First-principles data

Crystal & Symmetry & Method & Volume [Å³/atom] & lab value \\
\hline
rock-salt UO & - & PBE & 14 & volume 14.89 Å³/atom (diffraction) \\
α-BeSO4 & - & AM05 & 12 & volume 11.59 Å³/atom (diffraction) \\
EuB6 & Pm-3m, #221 & BLYP & 10 & volume 10.51 Å³/atom (diffraction) \\
cubic SrTiO3 & Pm-3m, #221 & LAK & 12 & volume 11.85 Å³/atom (diffraction) \\
orthorhombic perovskite SrZrO3 & Pnma, #62 & revPBE & 14 & volume 13.79 Å³/atom (diffraction) \\
orthoferrite SmFeO3 & Pnma, #62 & BLYP & 12 & volume 11.64 Å³/atom (296 K, diffraction) \\
CsCl-type ScAl & - & HSE06 & 19 & - \\
γ'-MoC & P63/mmc & vdW-DF2 & 11 & - \\
rock-salt LaS & - & AM05 & 24 & volume 24.24 Å³/atom (diffraction) \\
KIn(TeO3)2 & Pnma, #62 & revTPSS & 16 & volume 16.01 Å³/atom (298 K, diffraction) \\
CaMg2Bi2 & P-3m1, #164 & r2SCAN+D3 & 29 & volume 29.57 Å³/atom (173 K, diffraction) \\
Ag8SiS6 & Pna21, #33 & LAK & 22 & volume 19.59 Å³/atom (diffraction) \\
Ni2B & I4/mcm, #140 & revPBE & 9 & volume 8.82 Å³/atom (diffraction) \\
Li2WO3(TeO3) & P21/c, #14 & r2SCAN & 12 & volume 12.21 Å³/atom (293 K, diffraction) \\
Gd4GaSbS9 & Aea2, #41 & vdW-DF2 & 25 & volume 22.16 Å³/atom (293 K, diffraction) \\
AgIO3 & Pca21, #29 & PBE0 & 16 & volume 15.94 Å³/atom (diffraction) \\
K2AgVS4 & Fddd, #70 & revPBE & 30 & volume 26.18 Å³/atom (diffraction) \\
Na5Al3F14 & P4/mnc, #128 & BLYP & 12 & volume 11.63 Å³/atom (diffraction) \\
inyoite (CaB3O3(OH)5·4H2O) & - & r2SCAN+rVV10, at 300 K with vibrations & 8 & - \\
AlI3 & P21/c, #14 & HSE06 & 53 & volume 41.17 Å³/atom (diffraction) \\
laurite (RuS2) & - & optB88-vdW & 15 & volume 14.72 Å³/atom (diffraction) \\
rhombohedral BiI3 & R-3 & r2SCAN+rVV10 & 43 & volume 42.23 Å³/atom (diffraction) \\
cubic perovskite BaTiO3 & - & PBEsol & 13 & volume 12.86 Å³/atom (diffraction) \\
Cs2Ag2TiS4 & P42/mcm, #132 & optB86b-vdW & 27 & volume 27.35 Å³/atom (153 K, diffraction) \\